tetragonal Ga₂AlSb₃ in I4̄m2, no. 119 by DFT-PBEsol => second-order elastic constant C33 80.77 GPa, second-order elastic constant C44 38.19 GPa, isotropic Poisson ratio (VRH) 0.257, hardness (Vickers, empirical estimate) 4.587 GPa, polycrystalline P-wave velocity 4.268 km/s, aggregate shear-wave velocity V_S 2.440 km/s
hexagonal K₃Sb in P6₃/mmc, no. 194 by DFT (LDA) => second-order elastic constant C33 35.41 GPa, second-order elastic constant C44 5.81 GPa, isotropic Poisson ratio (VRH) 0.282, polycrystalline P-wave velocity 3.322 km/s, aggregate shear-wave velocity V_S 1.830 km/s, Debye temperature from elastic constants 179.5 K
hexagonal CdTe by DFT-PBE => second-order elastic constant C33 62.24 GPa, second-order elastic constant C44 10.86 GPa, isotropic Poisson ratio (VRH) 0.339, polycrystalline P-wave velocity 3.108 km/s, aggregate shear-wave velocity V_S 1.535 km/s, Debye temperature from elastic constants 154.5 K [experimental value: CdTe (phase not stated): Debye temperature 158 K (bulk value); CdTe (zincblende, F-43m): Poisson's ratio 0.41, longitudinal speed of sound 3.4 km/s (300 K), transverse speed of sound 1.7 km/s (300 K)]
La2O3 in P-4m2 by DFT-PBEsol => second-order elastic constant C33 161.9 GPa, second-order elastic constant C44 24.35 GPa, isotropic Poisson ratio (VRH) 0.323, polycrystalline P-wave velocity 5.000 km/s, aggregate shear-wave velocity V_S 2.554 km/s, Debye temperature from elastic constants 324.2 K [experimental value: La2O3 (P-3m1): Debye temperature 433 K]
tetragonal BaAl₂Te₄ in I422, no. 97 by DFT-PBEsol => second-order elastic constant C33 63.15 GPa, second-order elastic constant C44 18.81 GPa, isotropic Poisson ratio (VRH) 0.247, polycrystalline P-wave velocity 3.096 km/s, aggregate shear-wave velocity V_S 1.796 km/s, Debye temperature from elastic constants 183.2 K
V2MnCoSb2 in R3m by DFT-r2SCAN => second-order elastic constant C33 253.6 GPa, second-order elastic constant C44 80.10 GPa
tetragonal YSc₂AlN₄ in I4/mmm, no. 139 by DFT-PBEsol => second-order elastic constant C33 438.2 GPa, second-order elastic constant C44 146.1 GPa, isotropic Poisson ratio (VRH) 0.217, polycrystalline P-wave velocity 9.039 km/s, aggregate shear-wave velocity V_S 5.436 km/s, Debye temperature from elastic constants 794.8 K
trigonal Cd₄Zn₂S₅Te in P3m1, no. 156 by DFT-PBE => second-order elastic constant C33 94.12 GPa, second-order elastic constant C44 16.68 GPa, isotropic Poisson ratio (VRH) 0.335, polycrystalline P-wave velocity 4.101 km/s, aggregate shear-wave velocity V_S 2.041 km/s, Debye temperature from elastic constants 231.5 K
rhombohedral Ga₂TeSe in R3m, no. 160 by PBE+D3(BJ) => second-order elastic constant C33 35.42 GPa, second-order elastic constant C44 12.06 GPa, isotropic Poisson ratio (VRH) 0.235
trigonal B₆AsSb₅ in P3m1, no. 156 by DFT (LDA) => second-order elastic constant C33 267.6 GPa, second-order elastic constant C44 83.72 GPa, isotropic Poisson ratio (VRH) 0.183, hardness (Vickers, empirical estimate) 13.95 GPa, polycrystalline P-wave velocity 6.237 km/s, aggregate shear-wave velocity V_S 3.886 km/s
trigonal Cu₂InScO₄ in P3̄m1, no. 164 by r²SCAN+D3(BJ) => second-order elastic constant C33 383.3 GPa, second-order elastic constant C44 18.61 GPa, isotropic Poisson ratio (VRH) 0.366, polycrystalline P-wave velocity 6.087 km/s, aggregate shear-wave velocity V_S 2.800 km/s, Debye temperature from elastic constants 399.0 K
rutile-type IrO₂ by rev-vdW-DF2 => second-order elastic constant C33 638.3 GPa, second-order elastic constant C44 112.2 GPa, isotropic Poisson ratio (VRH) 0.334
trigonal W₃ReS₆Se₂ in P3m1, no. 156 by GFN1-xTB (tight binding) (remark: doubtful: it relaxed to a cell whose proportions differ from the given one's by over 8%) => second-order elastic constant C33 82.69 GPa, second-order elastic constant C44 10.37 GPa
rutile SnO₂ by DFT-PBE => second-order elastic constant C33 376.2 GPa, second-order elastic constant C44 84.61 GPa, isotropic Poisson ratio (VRH) 0.289, polycrystalline P-wave velocity 6.545 km/s, aggregate shear-wave velocity V_S 3.564 km/s, Debye temperature from elastic constants 509.0 K [experimental value: C33 449.6 GPa (cassiterite (rutile structure), 298 K), C44 103.1 GPa (single crystal, 300 K), Poisson's ratio 0.29 (298 K), longitudinal speed of sound 6.95 km/s (cassiterite), transverse speed of sound 3.818 km/s (rutile, 298 K, Hill average from single-crystal constants, ultrasonic pulse), Debye temperature 554.8 K (rutile, 298 K, from elastic constants, Hill average of measured single-crystal constants)]
Bi2O2Te in I4/mmm by DFT-PBEsol => second-order elastic constant C33 104.2 GPa, second-order elastic constant C44 33.20 GPa
tetragonal Sc₂Ga₂As₃N in I4/mmm, no. 139 by DFT-PBEsol => second-order elastic constant C33 194.5 GPa, second-order elastic constant C44 37.30 GPa